Simulation summary

Ga4Te2SeS (space group P3m1) by DFT-LDA → calculated band gap E_g 0.37 eV
trigonal hafnium zirconium aluminum nitride (HfZrAlN3) (space group P3m1), on the lattice of HfZrCrN3 by BLYP → calculated band gap E_g 0.00 eV
SiGe (space group Pm), -1% uniaxial strain along [001] by GFN1-xTB (tight binding) (remark: doubtful: the gap is so narrow that the bands may be crossed or inverted) → calculated band gap E_g 0.09 eV [observed: Si0.5Ge0.5 (alloy, amorphous): optical gap 1.43 eV (film, hydrogenated a-Si,Ge:H, about 50 at.% Ge, magnetron sputtered, Tauc plot)]
orthorhombic Sn2GeC (space group I2_12_12_1) by GGA-PBEsol → calculated band gap E_g 0.00 eV
rock-salt rubidium bromide (space group Fm-3m) by optB88-vdW → calculated band gap E_g 4.16 eV [observed: band gap 7.4 eV (rocksalt)]
orthorhombic copper indium tin oxide (CuInSn2O6) (space group Pmm2), +2.4% uniaxial strain along [001], other dimensions held by GGA-PBEsol → calculated band gap E_g 0.00 eV
CuInBr4 (space group C2/m) by GLLB-SC → calculated band gap E_g 2.03 eV
orthorhombic ordered Ge0.5Si0.5O2 (space group Cmmm), +1.6% biaxial strain in the (001) plane by HSE06@PBE → calculated band gap E_g 4.83 eV
2H-WS2 (space group P63/mmc) by GW (G₀W₀@LDA) → calculated band gap E_g 1.48 eV [observed: band gap 1.35 eV (indirect, bulk)]
trigonal indium gallium aluminum nitride (In2GaAlN4) (space group P3m1), P3m1 order with 10% unlike pairs by HSE06@PBE → calculated band gap E_g 1.15 eV
MgY2Te4 (space group P-6m2), +2% biaxial strain in the (0001) plane by revPBE → calculated band gap E_g 1.27 eV
rhombohedral Ca-Cd compound CaCd (space group R-3m) by DFT-LDA → calculated band gap E_g 0.00 eV
trigonal lanthanum indium sulfide (LaInS3) (space group P3m1) by GW (G₀W₀@PBE) → calculated band gap E_g 2.29 eV
orthorhombic strontium hafnate (space group Imma), -0.5% uniaxial strain along [100] by AM05 → calculated band gap E_g 3.92 eV [observed: unstrained SrHfO3 (cubic perovskite, Pm-3m): band gap 6.1 eV]
tetragonal calcium hafnium aluminum carbide (Ca3Hf3Al2C2) (space group P-4m2) by r²SCAN → calculated band gap E_g 0.00 eV
rhombohedral Ta-Cu-Al compound TaCuAl10 (space group R-3), +2% uniaxial strain along [0001], other dimensions held by GGA-PBEsol → calculated band gap E_g 0.00 eV
wolframite-type scandium tantalate (space group P2/c) by r²SCAN → calculated band gap E_g 4.61 eV
GaPO4 (space group I-4) by HSE06@PBE → calculated band gap E_g 6.80 eV [observed: GaPO4 (P3121): band gap 7.1 eV]
HfPtSe2Te2, atomically thin sheet by HSE06@PBE → calculated band gap E_g 0.51 eV
rhombohedral Ru-Ir compound RuIr (space group R-3m), +3.6% shear strain between [0001] and [1-100] by WC → calculated band gap E_g 0.00 eV
HfZr2O6 (space group P-3m1), at 2 GPa by GW (G₀W₀@PBE) → calculated band gap E_g 4.86 eV
tetragonal GeZn2PSb (space group P4mm), at 6 GPa by vdW-DF-cx → calculated band gap E_g 0.00 eV
orthorhombic CSi7 (space group Amm2), -0.5% uniaxial strain along [010] by GGA-PBEsol → calculated band gap E_g 0.00 eV
trigonal Al3As2Sb (space group P3m1), -1.5% biaxial strain in the (11-20) plane by PBE0@PBE → calculated band gap E_g 1.91 eV